Calculated properties

When an isolated sheet of Ge1 S4 Sb2 (uniaxial ΔL/L_0 = -1.2% along the in-plane direction orthogonal to a shortest lattice vector) is calculated with HSE06 hybrid DFT, the calculated minimum vertical band gap is 0.698 eV.

When Al1 I1 Mg1 Se2 (space group #10) (+5.4% shear, axes [001] and [010]) is calculated with GW (G₀W₀@PBEsol), the calculated minimum vertical band gap is 2.465 eV.

When ScCu2GaO4 (space group P-3m1) (on the lattice of ScCu2InO4) is calculated with GW (G₀W₀@PBE), the calculated minimum vertical band gap is 2.028 eV.

We ran GGA-PBE on Ba1 Hf1 O6 Sr1 Ti1 (space group #47) (ε = +1.5% along [001], all other strain components zero) and found that its calculated minimum vertical band gap is 2.397 eV.

When Cd4 S1 Se2 Te1 (space group #156) (ε_biax = +1% in the (0001) plane) is calculated with HSE06 hybrid DFT, the calculated minimum vertical band gap is 0.731 eV.

We ran GW (G₀W₀@PBE) on Cl6 K2 Sn1 (space group #225) (-1.2% uniaxial deformation along [110]) and found that its calculated minimum vertical band gap is 4.615 eV.

When K2 Nb1 O6 Ta1 (space group #160) is calculated with r2SCAN meta-GGA, the calculated minimum vertical band gap is 2.661 eV.

We ran HSE06@PBE on SnGe2SiO8 (space group Imm2) and found that its calculated minimum vertical band gap is 3.732 eV.

We ran GGA-PBE on P2 Pt1 Se6 Sn1 (space group #5) (ε = +1% along [001], all other strain components zero) and found that its calculated minimum vertical band gap is 0.752 eV.

When Mg1 O3 Zn2 (space group #156) (under an applied pressure of 4 GPa) is calculated with GW (G₀W₀@PBE), the calculated minimum vertical band gap is 2.798 eV. Measurements on Mg1 O3 Zn2 (alloy, P63mc) find a band gap of 3.99 eV (film, optical transmission).

When Al3 As2 In1 Sb2 (space group #25) is calculated with GGA-PBE, the calculated minimum vertical band gap is 0.450 eV.

We ran WC on 2H-SiC (space group #186) (-1% uniaxial deformation along [0001]) and found that its calculated minimum vertical band gap is 3.796 eV. Experiment gives unstrained SiC (3C, F-43m) a smallest direct gap of 6.0 eV (298 K).